Co2 Ga1 Hf2 In1 Ir2 (space group P-4m2), biaxial ε∥ = -1%, (001) plane / r²SCAN / mean atomic volume: 15.3 Å³ per atom
C11b niobium disilicide (space group I4/mmm) / CHGNet 0.3.0 (machine-learned potential) / mean atomic volume: 14.9 Å³ per atom [measured: NbSi2 (P6222): volume = 14.60 Å³/atom (diffraction)]
C7H8Cl2O4 (space group C2) / r2SCAN+D3(BJ) / mean atomic volume: 11.2 Å³ per atom [measured: volume = 11.42 Å³/atom (100 K, diffraction)]
rocksalt gallium monotelluride, [001] axis strained uniaxially by -0.75% / MACE-MPA-0 (machine-learned potential) / mean atomic volume: 25.9 Å³ per atom [measured: unstrained GaTe (C2/m): volume = 29.94 Å³/atom (diffraction)]
Co-Pd-Ni compound Co2Pd6Ni (space group Fmmm), biaxial ε∥ = -1.5%, (001) plane / MACE-MPA-0 (machine-learned potential) / mean atomic volume: 13.9 Å³ per atom
TaNi6Ga (space group P4/mmm) / r²SCAN / mean atomic volume: 11.5 Å³ per atom
Au-Al compound AuAl (space group Cmmm) / rSCAN / mean atomic volume: 16.9 Å³ per atom
InGaSbAs (space group Pmm2) / r²SCAN / mean atomic volume: 28.7 Å³ per atom
Mg3 N3 P1 (space group P63/mmc) / OFR2 / mean atomic volume: 12.9 Å³ per atom
C4H4FN3O (space group P21/c), at 4 GPa / rVV10 / mean atomic volume: 8.0 Å³ per atom [measured: C4H4FN3O (P21/c) at ambient pressure: volume = 9.46 Å³/atom (150 K, diffraction)]
Ti (titanium) (space group Pm-3n) / r²SCAN (remark: doubtful) / mean atomic volume: 17.7 Å³ per atom [measured: Ti (P63/mmc): volume = 17.64 Å³/atom (diffraction)]
ordered Ga0.875Al0.125N (space group Cm), at 8 GPa / CHGNet 0.3.0 (machine-learned potential) / mean atomic volume: 11.1 Å³ per atom
Pd-Cu-Cd compound Pd5CuCd4 (space group P4/mmm), [110] axis strained uniaxially by +4.5% / PET-OMAD-S (machine-learned potential) / mean atomic volume: 16.0 Å³ per atom
CuScSnSe4 (space group Imma) / r²SCAN / mean atomic volume: 23.7 Å³ per atom
V-Mo compound V3Mo4 (space group I4/mmm), biaxial ε∥ = -0.75%, (110) plane / PBEsol / mean atomic volume: 14.1 Å³ per atom
Fe-Pt-Zn compound Fe2Pt5Zn (space group I4/mmm), moments aligned ferromagnetically / mBEEF / mean atomic volume: 13.9 Å³ per atom
Fe2O3 (space group Ia-3) / MACE-MPA-0 (machine-learned potential) / mean atomic volume: 11.2 Å³ per atom [measured: Fe2O3 (R-3c): volume = 10.09 Å³/atom (diffraction)]
NbNO2F6 (space group C2/m) / r2SCAN+D3(BJ) (remark: doubtful) / mean atomic volume: 13.2 Å³ per atom
Mn-Pd compound Mn2Pd3 (space group I4/mmm), parallel magnetic moments / r²SCAN / mean atomic volume: 15.1 Å³ per atom
ordered In0.4Ga0.6N (space group R3m), [11-20] axis strained uniaxially by +0.5% / PBEsol / mean atomic volume: 13.0 Å³ per atom
BaAlCuS3 (barium aluminum copper sulfide) (space group Cmcm) / PET-MAD-S 1.6 (machine-learned potential) / mean atomic volume: 20.1 Å³ per atom
W-Nb compound WNb (space group Cmmm) / PET-OMAD-S (machine-learned potential) / mean atomic volume: 16.5 Å³ per atom
Zr3MoSe2Te6 (space group P2/m) / rev-vdW-DF2 / mean atomic volume: 27.4 Å³ per atom
La-Au-Pb compound La4Au3Pb (space group Pmm2) / WC / mean atomic volume: 28.1 Å³ per atom